Computed values

MnTi2O5 (Cmcm); PBE+U; volume 12.2 Å³ per atom
zinc-blende InP (F-43m), ε_biax = -3% in the (001) plane; CHGNet 0.3.0 (machine-learned potential); lowest optical phonon at the zone centre (negative if imaginary) 169.1 cm⁻¹
CaPb2Ti3O9 (P4mm); DFT-HSE06; computed band gap 3.02 eV
Sr2ZrRuO6 (P4/mmm); DFT-PBEsol (remark: doubtful: it includes the strain energy of another functional's geometry); energy of formation -2.57 eV per atom
EuGe2-type BaSi2; RPBE; energy of formation -0.31 eV per atom [experimental value: BaSi2 (Pnma): formation enthalpy = -140 kJ/mol (powder, Knudsen effusion vapour pressures)]
YIrC2 (Amm2); DFT-PBE; energy of formation -0.35 eV per atom
SnSiGe2O8 (C2/m), ordered, space group C2/m, 67% unlike pairs; DFT-r2SCAN; density 6.072 g/cm³; mean distance to the nearest neighbour 1.841 Å
Ag2CeAs2 (P-3m1), -1.5% (10-10) biaxial strain, out-of-plane dimension fixed; PET-OMat-S+D3(BJ) (machine-learned potential); lowest optical phonon at the zone centre (negative if imaginary) 82.71 cm⁻¹
Ba4Y2ScSbSe10 (Cm); DFT-PBEsol; energy of formation -1.71 eV per atom
cubic double perovskite Ba2YNbO6; DFT-PBEsol; computed band gap 3.01 eV [experimental value: band gap = 3.8 eV (powder, diffuse reflectance)]
In2TeSe (Cm), Cm order with 56% unlike pairs; MACE-MPA-0+D3(BJ) (machine-learned potential); energy relative to the Cm order with 48% unlike pairs -2.457 meV/atom
Cd4SeTe3 (R3m); PBE0; computed smallest direct gap 1.656 eV
CuBiOTe (P4/nmm), -0.5% biaxial strain in the (001) plane; PET-OMat-S (machine-learned potential); energy relative to the unstrained cell 0.406 meV/atom; mean in-plane stress, positive in tension -0.667 GPa
HgZnAsI (P3m1); r2SCAN+D3(BJ); volume 29.1 Å³ per atom
elpasolite K2NaAlF6, ε_biax = +2% in the (110) plane; PET-OMat-S (machine-learned potential); energy relative to the unstrained cell 2.944 meV/atom; mean in-plane stress, positive in tension 1.603 GPa
BaScGa8 (C2/m); PET-OMat-S (machine-learned potential); volume 21.0 Å³ per atom
YLuAl2O6 (I-42m), at 15 GPa; DFT-r2SCAN; volume 9.3 Å³ per atom
wurtzite MgTe (P63mc); DFT-PBEsol; computed smallest direct gap 2.452 eV [experimental value: band gap = 3.49 eV (β, wurtzite, direct)]
RbLuAsI (R3m); PBE0@PBE; computed smallest direct gap 3.521 eV
Mo5Ag2 (Fmmm), ε_biax = -2.25% in the (001) plane; DFT-PBEsol; density of states within about 0.2 eV of the Fermi level 0.683 states/eV per atom; energy relative to the unstrained cell 24.06 meV/atom; mean in-plane stress, positive in tension -11.18 GPa
IrCu6Al (R-3m); RPBE; density of states within about 0.2 eV of the Fermi level 0.510 states/eV per atom
Mg5Zn2S7 (Immm); SevenNet-l3i5 (machine-learned potential); energy of formation -1.15 eV per atom
Nb2O5 (Cm); DFT-PBE; hole mass (harmonic mean over directions) 2.033 m_e
body-centered cubic Mo, at 4.5 GPa; MS2; density of states within about 0.2 eV of the Fermi level 0.583 states/eV per atom; mean Fermi velocity 8.296 10⁵ m/s
WMoS4, nanosheet; revPBE; computed smallest direct gap 1.657 eV
CoPtNi4Cu2 (P3m1), at 7.5 GPa; DFT-PBEsol; density of states within about 0.4 eV of the Fermi level 1.194 states/eV per atom; spin polarisation near the Fermi level -59.50 %; largest spin moment on one atom 1.679 μB
TiSn3Se8 (C2/m), ε_biax = +1% in the (100) plane; DFT (LDA); computed band gap 0.00 eV
Sc2GeSiO7 (Cm), +1.6% (001) biaxial strain, out-of-plane dimension fixed; r2SCAN+rVV10; energy relative to the unstrained cell 6.367 meV/atom; mean in-plane stress, positive in tension 5.241 GPa
CoAg3 (Pmmm); MACE-MPA-0 (machine-learned potential); volume 16.3 Å³ per atom
TiNbMo2 (C2/m); DFT-PBE; transverse speed of sound in a polycrystal 2.556 km/s; elastic Debye temperature 337.6 K
GeCSe4 (C2); SevenNet-l3i5 (machine-learned potential) (remark: without LO-TO splitting); top optical phonon 731 cm⁻¹
HfZrO4 (Pmn2_1), at 20 GPa; DFT-PBE; volume 11.7 Å³ per atom